Simulation summary

Compound, Space group, Case, Method, Remark, Result, experiment
hexagonal H3NO6Sr2, P-62m, -, LDA, -, electron effective mass m* 2.31 m_0, -
CoMnO3, R-3, -1.5% uniaxial strain along [0001], PET-OMat-S (machine-learned potential), -, average volume per atom 10.0 Å3/atom, -
LiC, Immm, +3% biaxial strain in the (001) plane, GGA-PBEsol, -, average volume per atom 12.1 Å3/atom, unstrained LiC (Immm): volume = 11.99 Å³/atom (diffraction)
monoclinic SSe6TeW4, Cm, -1.5% biaxial strain in the (100) plane, r2SCAN+D3(BJ), -, longest W bond length in the first coordination shell 2.699 Å; strain perpendicular to the (100) plane 0.676 %, -
rock-salt calcium sulphide, -, +1.5% biaxial strain in the (001) plane, GGA-PBE, -, m_h* (harmonic average over directions) 0.512 m_0; strain energy 4.078 meV/atom; avg. in-plane stress (+ = tension) 1.884 GPa, -
Cu2PI, R-3m, -, TPSS, -, DOS within ~0.2 eV of E_F 0.532 states/eV per atom; ⟨v_F⟩ 6.525 10⁵ m/s, -
cubic LuNiP (lutetium nickel phosphide), F-43m, -, GGA-PBEsol, without LO-TO splitting, ω_max(Γ) 252 1/cm, -
BaB6, Pm-3m, -, PET-OMAD-S (machine-learned potential), -, longitudinal sound speed in the polycrystalline material 8.866 km s⁻¹; polycrystalline shear wave velocity 5.805 km s⁻¹; Θ_D (elastic) 852.9 K, Debye temperature = 824 K
rhombohedral BrMgNZn, R3m, at 0.5 GPa, r2SCAN+D3(BJ), -, m_h* (harmonic average over directions) 0.676 m_0, -
orthorhombic Bi5Ga6Sb, Pmm2, +0.8% uniaxial strain along [100], GGA-PBEsol, -, average volume per atom 31.2 Å3/atom, -
hexagonal lithium arsenide, P63/mmc, -, GGA-PBEsol, without LO-TO splitting, ω_max(Γ) 464 1/cm, -
orthorhombic HfNbO4 (hafnium niobium oxide), P21212, -, GGA-PBEsol, -, average volume per atom 11.9 Å3/atom, -